Computed values

At the DFT (PBEsol) level, CsNaLiTaS4 [I-4] (at 2 GPa) shows an ε(0) of 7.9.
According to HSE06+BSE, Fr2KLuI6 [Fm-3m] (remark: doubtful) has an E_b^exc of the direct-exciton ground state of 1.317 eV, an E_X (lowest bright state) of 3.577 eV and a refractive index at 589 nm including excitonic effects of 2.051.
At the hybrid DFT (HSE06) level, MoWO5 [Amm2] shows a theoretical bandgap of 0.00 eV.
At the hybrid DFT (HSE06) level, trigonal Zr2PtS2Se4 [P3m1, trigonal] shows a theoretical smallest direct gap of 1.318 eV and a hole conductivity effective mass (directional harmonic mean) of 0.624 m₀.
According to PET-OMat-S (machine-learned potential), hexagonal CaScGa [P63/mmc, hexagonal] has an incompressibility of 45 GPa.
At the HISS+SOC level, trigonal Ba3In2WO9 [P-3m1, trigonal] shows a theoretical smallest direct gap of 4.382 eV.
At the DFT (r2SCAN) level, Zn3SeTe2 [Cc] shows a Debye temperature from elastic constants of 244.6 K.
According to WC, cubic InZn2Sn [Fm-3m, cubic] has a formation energy per atom of 0.14 eV/atom.
At the DFT (PBEsol) level, rhombohedral CaIn2SnO6 [R3, rhombohedral] (biaxial ε_∥ = +1.5%, (10-10) plane) shows an ε(0) of 12.7.
At the DFT (PBEsol) level, tetragonal Rb2Cd2F4BrCl [I4mm, tetragonal] shows a lowest zone-center optical phonon frequency (negative if imaginary) of 55.92 cm-1, an ε_∞ (isotropic average) of 2.617, a directionally averaged long-wavelength refractive index of 1.618 and a n_e − n_o of 0.060.
According to DFT (PBEsol), monoclinic Cu2SnS3 (uniaxial strain ∥ [001]: +1%) has a longest S–neighbour distance in the first coordination sphere of 2.521 angstrom and a mean lateral strain ε_lat of -0.326 %.
According to DFT (r2SCAN), YMg3 [P63/mmc] (on the lattice of YAl3) has a theoretical bandgap of 0.00 eV.
At the SevenNet-0 (machine-learned potential) level, monoclinic TaNbW2 [P2/m, monoclinic] shows a formation energy per atom of -0.15 eV/atom.
At the TASK level, Mg2PtO4 [Pbam] (remark: doubtful) shows a hole conductivity effective mass (directional harmonic mean) of 2.563 m₀.
According to hybrid DFT (HSE06), FeB2 [Pmmn] has a volume of 7.4 Å³/atom. In the lab, FeB2 (P6/mmm) shows a volume of 8.12 Å³/atom (diffraction).
According to r2SCAN+D3(BJ), trigonal HfTi4S4Se6 [P3m1, trigonal] (uniaxial strain ∥ [1-100]: -1.2%) has a density of states within about 0.4 eV of the Fermi energy of 0.284 states/eV per atom, an energy relative to the unstrained structure of 1.232 meV/atom and an axial stress under uniaxial loading (tensile positive) of -1.497 GPa.
At the DFT (r2SCAN) level, rhombohedral In3As2 [R-3m, rhombohedral] (using the Sc3As2 cell parameters) shows a lowest zone-center optical phonon frequency (negative if imaginary) of 56.87 cm-1.
According to hybrid DFT (HSE06), trigonal IrRh5Ni3 [P31m, trigonal] (using the Co5IrNi3 cell parameters) has a density of states within about 0.2 eV of the Fermi energy of 0.871 states/eV per atom.
According to optB88-vdW, CoNi3Mn2 [P2/m] (remark: not the ground state) has a net magnetic moment μ of 1.28 Bohr magnetons per atom.
At the WC level, monoclinic Sr2CrNbO6 [C2/m, monoclinic] (at a pressure of 6 GPa) (remark: not the ground state) shows a net magnetic moment μ of 0.30 Bohr magnetons per atom.
At the DFT (PBEsol) level, tetragonal LaPdSi [I41md, tetragonal] (uniaxial strain ∥ [110]: +2.25%) shows a lowest zone-center optical phonon frequency (negative if imaginary) of 70.14 cm-1.
According to MACE-MPA-0 (machine-learned potential), orthorhombic Sr2ZnO3 [Pnma, orthorhombic] has a VRH shear modulus G of 46.73 GPa, a Young's modulus (Voigt–Reuss–Hill average) of 117.9 GPa, a Poisson's ratio from the Hill-averaged bulk and shear moduli of 0.261, an aggregate compressional wave velocity V_P of 5.236 km/s, a polycrystalline transverse sound velocity of 2.978 km/s and a Debye temperature from elastic constants of 398.2 K.
At the r2SCAN+SOC level, TaPt2Ni [I-4m2] shows a volume of 14.5 Å³/atom.
At the DFT (r2SCAN) level, tetragonal GeSiS4 [I-4, tetragonal] shows a volume of 23.2 Å³/atom.